DFT results

According to PBEsol ΔSCF, scaled to measurement, AlLaSr2O5 [Ima2, orthorhombic] has an estimated lowest 4f→5d absorption energy of Ce³⁺ of 2.79 eV.
According to r2SCAN+rVV10, CdCu2GeTe2Se2 [C2, monoclinic] has a theoretical density of 5.93 g/cm3, a signed distance to the hull of all other phases (positive above) of 21 meV/atom and an E_coh per atom of 3.30 eV/atom.